- Al2SiS (I-42d), Se_S center, 25% Se: HSE06 unit-cell edge length a 5.585 Å, length of lattice vector c 11.32 Å, mean dopant–neighbour distance over the 4 closest atoms 2.516 Å, relative variation of the volume per atom 2.053 %
- NiCu (C2/m): PBEsol unit-cell edge length a 8.204 Å, length of lattice vector b 2.479 Å, length of lattice vector c 4.314 Å, mass density 9.395 g/cc, mean NN distance 2.441 Å, β (conventional cell) 99.94 deg
- Ag2MnSnS4 (I-42m): PBEsol unit-cell edge length a 5.561 Å, length of lattice vector c 11.66 Å
- HfZrSe2Te2 (P-3m1), Sb_Se center (next to 3 Hf), 1 in 16: r2SCAN+D3(BJ) unit-cell edge length a 3.872 Å, length of lattice vector c 26.02 Å, mean dopant–neighbour distance over the 3 closest atoms 2.850 Å, relative variation of the volume per atom -0.180 %
- Sc4Ge2O (I4/mmm), Bi_Ge center, 1 in 10: r2SCAN unit-cell edge length a 4.156 Å, length of lattice vector c 14.90 Å, mean dopant–neighbour distance over the 9 closest atoms 3.086 Å, relative variation of the volume per atom 1.618 %
- ST12 germanium: r2SCAN unit-cell edge length a 5.946 Å, length of lattice vector c 7.105 Å; vs experiment: a = 5.93, c = 6.98 Å (st12)
- AgAl7 (R-3m): r2SCAN unit-cell edge length a 2.856 Å, length of lattice vector c 54.70 Å
- VIr8, (110) film, about 11 Å thick ({100} on the underlying cubic axes): PBEsol unit-cell edge length a 3.811 Å, length of lattice vector b 11.45 Å, mean NN distance 2.612 Å, thickness between the outermost atoms 9.326 Å
- TiVS3 (P21/m): r2SCAN unit-cell edge length a 6.025 Å, length of lattice vector b 3.324 Å, length of lattice vector c 8.563 Å
- Nb4InTe4Se4 (F-43m): r2SCAN unit-cell edge length a 11.18 Å
- NbPd12Al3 (P4/mmm), Zn_Pd center (site 2 of 5), 4.17% Zn: r2SCAN unit-cell edge length a 3.925 Å, length of lattice vector c 15.25 Å, mean dopant–neighbour distance over the 12 closest atoms 2.699 Å, relative variation of the volume per atom -0.422 %
- TiS3 (P21/m): r2SCAN+D3(BJ) unit-cell edge length a 4.977 Å, length of lattice vector b 3.399 Å, length of lattice vector c 8.780 Å, β (conventional cell) 97.32 deg; vs experiment: a = 4.968, b = 3.401, c = 8.81 Å (295 K, powder X-ray diffraction, on the paper's own axes)
- FeSi-type RuGe, Cl_Ge center, 12.5% Cl: r2SCAN unit-cell edge length a 4.895 Å, mean dopant–neighbour distance over the 13 closest atoms 2.865 Å, relative variation of the volume per atom 2.559 %
- ZrPd4Al3 (R-3m), Ta_Zr center, 1 in 4: r2SCAN unit-cell edge length a 4.399 Å, length of lattice vector c 21.95 Å, mean dopant–neighbour distance over the 14 closest atoms 2.898 Å, relative variation of the volume per atom -1.611 %
- Ti2SiSb3 (P-4m2), Bi substituting for Sb (9-fold site), 1 in 12: r2SCAN unit-cell edge length a 3.810 Å, length of lattice vector c 8.268 Å, mean dopant–neighbour distance over the 9 closest atoms 3.120 Å, relative variation of the volume per atom 0.790 %
- MgB4 (Pnma): PBEsol unit-cell edge length a 5.434 Å, length of lattice vector b 4.380 Å, length of lattice vector c 7.421 Å; vs experiment: a = 5.464, b = 4.428, c = 7.472 Å (diffraction, on the paper's own axes)
- Ti3Ta4NbC4 (P3m1): r2SCAN unit-cell edge length a 3.091 Å, length of lattice vector c 19.73 Å
- CsGdS2 (P63/mmc), Bi_S center, 1 in 16: PBEsol unit-cell edge length a 4.097 Å, length of lattice vector c 16.07 Å, mean dopant–neighbour distance over the 3 closest atoms 3.123 Å, relative variation of the volume per atom 2.467 %
- CaY3Pt8 (P3m1), Ni_Pt center (site 2 of 4), 1 in 24: r2SCAN unit-cell edge length a 5.422 Å, length of lattice vector c 8.756 Å, mean dopant–neighbour distance over the 6 closest atoms 2.624 Å, relative variation of the volume per atom -0.792 %
- Ni4Cu3 (I4/mmm): r2SCAN unit-cell edge length a 2.482 Å, length of lattice vector c 24.74 Å
- Ga11SnP4As4Sb4 (Cm): r2SCAN unit-cell edge length a 11.47 Å, length of lattice vector b 8.317 Å, length of lattice vector c 13.56 Å
- Mg2WMoO6 (R3), Sb_Mg center (site 1 of 2), 1 in 8: r2SCAN unit-cell edge length a 5.180 Å, length of lattice vector c 14.54 Å, mean dopant–neighbour distance over the 6 closest atoms 2.407 Å, relative variation of the volume per atom 3.316 %
- SrAu6Ga4 (P-6m2): r2SCAN unit-cell edge length a 7.424 Å, length of lattice vector c 4.350 Å
- Sc5Si3 (P63/mcm), Cd_Sc center (15-fold site), 1 in 20: r2SCAN unit-cell edge length a 7.870 Å, length of lattice vector c 5.856 Å, mean dopant–neighbour distance over the 15 closest atoms 3.275 Å, relative variation of the volume per atom -0.094 %